Computed values

In2O3 (indium oxide) [P-3m1], constrained to the Gd2O3 lattice / r²SCAN (remark: doubtful: so small a gap may close between the k-points) / calculated band gap Eg 0.1 eV; vs measured: unstrained In2O3 (cubic bixbyite, Ia-3): band gap 2.9 eV
Zn3S2Se [P3m1], P3m1 chemical order, 33% hetero-pairs / WC / volume 21 A^3/atom